First-principles data

- K2CdSbH (100) surface [P21/m], 21.2 Å thin film: vdW-DF2 EA 2.0 eV
- Au4In [I4/m]: DFT-PBEsol D(E) averaged from about 0.2 eV below to about 0.2 eV above EF 0.296 states/eV per atom
- Bi3AsS3 (010) surface [P21/m], 4.1 Å thin film: PET-MAD-S 1.6 (machine-learned potential) surface energy 0.2 J/m²
- Zr5V2C2N5 [P1], neutral vacancy on the nitrogen sublattice (v_N) (site 5 of 5), 28-atom cell, μi = μi(pure element): DFT (r2SCAN) (remark: doubtful: the cells may differ in a second way, such as a distortion that only some of them made, so their differences needn't come from the stated change) formation energy 3.8 eV
- TiMo5Pt2 [P-4m2], niobium at the titanium position (Nb_Ti), 1 in every 4 substituted: hybrid DFT (HSE06) D(E) averaged from about 0.4 eV below to about 0.4 eV above EF 0.745 states/eV per atom
- C54 titanium digermanide [Fddd]: DFT-PBEsol length of lattice vector a 5.002 angstrom, b-axis lattice constant 8.525 angstrom, unit-cell edge length c 8.727 angstrom, ρ_calc 6.894 g/cc, mean nearest-neighbour distance 2.607 angstrom, shortest interatomic distance 2.607 angstrom [experiment: a = 8.611, b = 5.031, c = 8.789 Å (powder XRD, on the paper's own axes), density 6.69 g/cm³ (TiSi2 type, X-ray)]
- Ba2AuO2Cl [R-3m], Se substituting for Cl, 1 in 7: DD-RSH-CAM theoretical largest Eg near the Fermi energy 3.671 eV, theoretical HOMO-LUMO gap 1.466 eV, net magnetic moment of the simulation cell (spin only) 1 Bohr magnetons, maximum local spin moment 0.749 Bohr magnetons
- Mo3IrPt2 (001) surface [P2/m], 13.3 Å thin film: DFT (LDA) theoretical energy gap 0.0 eV
- Ta4N5 (100) surface [I4/m], 10.2 Å thin film: DFT-PBEsol work function Φ 3.2 eV
- VCo5Cu2 [I4/mmm]: DFT (r2SCAN) (remark: doubtful) total magnetic moment per atom 0.8 μ_B/atom
- GaSiO3 [P-31m]: MACE-MPA-0 (machine-learned potential) VRH shear modulus G 63.93 GPa, Young's modulus E in the Hill approximation 162.8 GPa, single-crystal elastic constant C11 260.1 GPa, single-crystal elastic constant C12 94.28 GPa, single-crystal elastic constant C13 52.79 GPa, single-crystal elastic constant C33 184.4 GPa
- Cu3In [I4/mmm], (100) surface, 7.6 Å film: hybrid DFT (HSE06) D(E) averaged from about 0.2 eV below to about 0.2 eV above EF 0.300 states/eV per atom
- tin sesquiselenide [R-3c]: hybrid DFT (HSE06) (remark: doubtful: it includes the strain energy of another functional's geometry) formation energy -0.3 eV per atom
- ordered Cd0.2Zn0.8Te (010) surface [Cm], 8.7 Å thin film: sX-LDA theoretical minimum direct band gap 2.278 eV
- calcium tetraboride [Pnma]: MACE-MPA-0 (machine-learned potential) VRH shear modulus G 102.5 GPa, Young's modulus E in the Hill approximation 249.6 GPa, maximum zone-centre vibrational frequency of the computational cell 1003 cm^-1, Voigt-Reuss-Hill Poisson ratio ν_VRH 0.218, vL (polycrystal) 10.01 km/s, vt (polycrystal) 6.015 km/s
- Mg3Au2In [P4/mmm], (101) surface, 6.3 Å film: r2SCAN+D3(BJ)-ATM work function Φ 3.9 eV